formula  symmetry  method  V/N [Å^3/atom]  lab value
YAH (yttrium monoaluminate)  -  r²SCAN0  12  volume = 12.34 Å³/atom (diffraction)
AlB2-type zirconium boride  -  r2SCAN  10  volume = 10.18 Å³/atom (diffraction)
AlB2-type manganese diboride  -  revPBE+D3  7  volume = 7.93 Å³/atom (diffraction)
CsLaP4O12  P2_1, no. 4  optB86b-vdW  16  volume = 16.23 Å³/atom (293 K, diffraction)
BaIn2O4  P2_1/c, no. 14  vdW-DF-cx  15  volume = 14.68 Å³/atom (diffraction)
CaSnSiO5  C2/c, no. 15  r²SCAN0  12  volume = 12.17 Å³/atom (diffraction)
perovskite barium zirconium trisulfide  -  PBE  25  -
LaV2Al20  Fd-3m, no. 227  rVV10  17  volume = 16.99 Å³/atom (293 K, diffraction)
CuNb3O8  P2_1/c, no. 14  r²SCAN+D4  11  volume = 11.67 Å³/atom (diffraction)
iridium disulphide  Pnma, no. 62  MACE-MPA-0 (a learned potential that was trained on PBE), at its own relaxed structure and not DFT's  17  volume = 16.54 Å³/atom (diffraction)
brucite Mg(OH)2  P-3m1  AM05  8  volume = 8.15 Å³/atom (diffraction)
zinc hexathiohypodiphosphate  C2/m, no. 12  r2SCAN  21  -
KFeO2  Pbca  vdW-DF3-opt2  15  volume = 15.55 Å³/atom (diffraction)
BaAl4Se7  Pc, no. 7  revPBE+D3  25  volume = 25.32 Å³/atom (93 K, diffraction)
defect chalcopyrite mercury selenogallate  -  r²SCAN-L  26  -
pyrite-type osmium(IV) sulfide  Pa-3, no. 205  optB88-vdW  15  volume = 14.79 Å³/atom (diffraction)
caesium triborate  P2_12_12_1, no. 19  B3LYP  15  volume = 13.49 Å³/atom (diffraction)
C14 YOs2  -  vdW-DF-cx  18  -
hexagonal lanthanum sesquioxide  -  r²SCAN, at 300 K with vibrations  17  La2O3 (Ia-3): volume = 18.62 Å³/atom (diffraction)
skutterudite cobalt triarsenide  Im-3, no. 204  revPBE  18  volume = 17.26 Å³/atom (diffraction)
HT-lithium cobalt dioxide  -  r²SCAN+D3  8  volume = 8.06 Å³/atom (diffraction)
strontium gallium sulfide  Fddd, no. 70  vdW-DF2  26  -
Magnéli phase W10O29  -  RPBE  14  volume = 13.67 Å³/atom (diffraction)
LiFePO4  Pnma  LDA  10  volume = 10.39 Å³/atom (293 K, diffraction)
palladium thiophosphate  P-3m1, no. 164  r2SCAN  24  volume = 22.54 Å³/atom (diffraction)
rock salt lithium iodide  -  BEEF-vdW  28  volume = 27.00 Å³/atom (diffraction)
A15 Nb3Au  -  r2SCAN  18  volume = 17.66 Å³/atom (diffraction)
CeIr2  Fd-3m, no. 227  vdW-DF-cx  18  -
Cs2Cd3Te4  Ibam, no. 72  r²SCANh  39  volume = 37.08 Å³/atom (diffraction)
dicalcium cuprate  Immm, no. 71  revPBE+D3  12  volume = 12.56 Å³/atom (diffraction)
rock-salt CrN  Fm-3m  SCAN  9  volume = 8.92 Å³/atom (diffraction)
cubic strontium difluoride  -  vdW-DF3-opt2  16  volume = 16.26 Å³/atom (diffraction)